Simulation summary

Measurements on MgO (rocksalt, Fm-3m) at ambient pressure find a highest zone-centre phonon of 396.5 cm⁻¹ (single crystal, 295 K, infrared reflectance). DFT-r2SCAN predicts that h-magnesium monoxide (under 8 GPa) (remark: without LO-TO splitting) has a top zone-centre optical mode of 600 1/cm.